First-principles data

At the r2SCAN meta-GGA level, BaSrSiO$_4$ [#19] shows a bulk modulus of 87 GPa.
At the r2SCAN meta-GGA level, LiMg$_{15}$Al$_2$Te$_{18}$ [#2] shows a bulk modulus of 29 GPa.
At the r2SCAN meta-GGA level, Ba5Sn2O9 [I4/mmm] shows a bulk modulus of 104 GPa.
According to r2SCAN meta-GGA, HgBe$_7$Te$_8$ [#5] has a bulk modulus of 56 GPa.
According to r2SCAN meta-GGA, Mg3Pt5Be [P-62m] has a bulk modulus of 156 GPa.
At the r2SCAN meta-GGA level, BiMg$_2$ScMo$_6$O$_{24}$ [#4] shows a bulk modulus of 21 GPa.
According to r2SCAN meta-GGA, CaY$_4$N$_4$ [#160] has a bulk modulus of 103 GPa.
According to r2SCAN meta-GGA, AgGe$_{23}$O$_{47}$ [#6] has a bulk modulus of 232 GPa.
According to r2SCAN+rVV10, titanium diantimonide (TiSb$_2$) [#140] has a bulk modulus of 98 GPa. Measurements on it find a bulk modulus of 91 GPa (CuAl2-type, resonant ultrasound spectroscopy).
At the r2SCAN meta-GGA level, BaPbAl$_4$O$_8$ [#31] shows a bulk modulus of 80 GPa.
According to r2SCAN meta-GGA, Sr$_3$Ir$_2$O$_7$ [#13] has a bulk modulus of 153 GPa. Measurements on Sr3Ir2O7 (I4/mmm) find a bulk modulus of 157 GPa (298 K, synchrotron powder XRD in diamond anvil cell).
According to r2SCAN meta-GGA, Na$_7$O$_2$(PO$_4$) [#4] has a bulk modulus of 51 GPa.
According to r2SCAN+rVV10, NbTeSI$_2$ [#2] has a bulk modulus of 23 GPa.
At the r2SCAN meta-GGA level, BaBi$_2$Se$_4$ [#74] shows a bulk modulus of 38 GPa.
At the r2SCAN meta-GGA level, Y3Ru2ZnN [Fd-3m] shows a bulk modulus of 122 GPa.
At the r2SCAN meta-GGA level, YCu$_2$ScS$_4$ [#10] shows a bulk modulus of 76 GPa.